Computed values

[SevenNet-l3i5 (machine-learned potential)] ordered Sn0.25Ge0.75 (P3m1), +1% biaxial strain in the (11-20) plane: volume = 26.9 Å³ per atom
[GGA-PBE] CaCu5-type SrCu5 (P6/mmm): volume = 16.4 Å³ per atom [experimental value: volume 16.21 Å³/atom (diffraction)]
[LDA] indium trifluoride (R-3c), at 12 GPa: volume = 11.5 Å³ per atom [experimental value: InF3 (R-3c) at ambient pressure: volume 15.19 Å³/atom (diffraction)]
[r²SCAN] cesium manganese triiodide (P63/mmc), -1.2% biaxial strain in the (0001) plane: volume = 40.4 Å³ per atom [experimental value: unstrained CsMnI3 (P63/mmc): volume 40.42 Å³/atom (diffraction)]
[GGA-PBE] ordered NaTa0.5Nb0.5O3 (R3): volume = 13.2 Å³ per atom
[GGA-PBEsol] Ni4Fe3Mn (P2/m): volume = 10.8 Å³ per atom
[GGA-PBEsol] In3LaSi2 (P6/mmm): volume = 23.5 Å³ per atom
[GGA-PBE] hexagonal close-packed elemental sodium: volume = 37.1 Å³ per atom [experimental value: volume 37.81 Å³/atom (5 K, diffraction)]
[LDA] K2ClBr (P4mm): volume = 25.6 Å³ per atom
[r²SCAN] cinnabar-type mercury(II) telluride: volume = 32.7 Å³ per atom [experimental value: HgTe (F-43m): volume 33.70 Å³/atom (diffraction)]
[PET-OMat-S (machine-learned potential)] Ga3Al3As5Sb (P3m1): volume = 24.6 Å³ per atom
[GGA-PBE] AlMn2Y2B2 (C2/c): volume = 14.7 Å³ per atom
[GGA-PBEsol] ZrRu3C (Pm-3m), at 2 GPa: volume = 13.2 Å³ per atom
[SevenNet-l3i5 (machine-learned potential)] AlPtMo3Nb3 (R3): volume = 16.6 Å³ per atom
[GGA-PBE] SrPbZrTiO6 (Pmm2), +3% uniaxial strain along [001]: volume = 14.1 Å³ per atom
[EAM (force field)] Cu3Ni2 (C2/m), +0.75% biaxial strain in the (100) plane: volume = 11.7 Å³ per atom
[GGA-PBEsol] HfZr2TiO8 (Pm), +1.2% biaxial strain in the (001) plane: volume = 11.3 Å³ per atom
[GGA-PBEsol] silicon dicarbide (P-3m1): volume = 9.1 Å³ per atom
[PET-OMat-S (machine-learned potential)] Mn2Au (Cmcm) (remark: doubtful: it relaxed to a cell whose proportions differ from the given one's by over 8%): volume = 15.3 Å³ per atom [experimental value: Mn2Au (I4/mmm): volume 15.76 Å³/atom (diffraction)]
[GGA-PBEsol] Ti4MoAl3 (Cm): volume = 15.8 Å³ per atom
[MACE-MPA-0 (machine-learned potential)] TiGeSi (F222), +0.5% biaxial strain in the (001) plane: volume = 15.2 Å³ per atom
[GGA-PBEsol] GeSiN2O (Cc): volume = 12.9 Å³ per atom
[GGA-PBEsol] PtCu2 (R32): volume = 12.9 Å³ per atom
[rigid-ion Morse (force field)] ordered Ba1.5Sr0.5ZrO4 (Amm2): volume = 16.8 Å³ per atom
[Tersoff (force field)] ordered Ge0.375Si0.625 (Cmm2): volume = 21.0 Å³ per atom
[PET-MAD-S 1.6 (machine-learned potential)] Pd2GeBi (Cm), -1% uniaxial strain along [100]: volume = 19.4 Å³ per atom
[GGA-PBEsol] ZnPbS2 (Cm), -1.5% biaxial strain in the (010) plane: volume = 23.5 Å³ per atom
[rev-vdW-DF2] AlBNSb (Pmm2): volume = 16.4 Å³ per atom
[PET-OMat-S (machine-learned potential)] In2GaBAs4 (I-4), +2% biaxial strain in the (100) plane: volume = 23.8 Å³ per atom
[GGA-PBE] NiPtSi (P63/mmc): volume = 12.9 Å³ per atom
[GGA-PBE] Mn6SnBi (P-6m2), -2% biaxial strain in the (11-20) plane: volume = 14.1 Å³ per atom
[LDA] ordered Hf0.5Zr0.5N (P4/mmm): volume = 11.3 Å³ per atom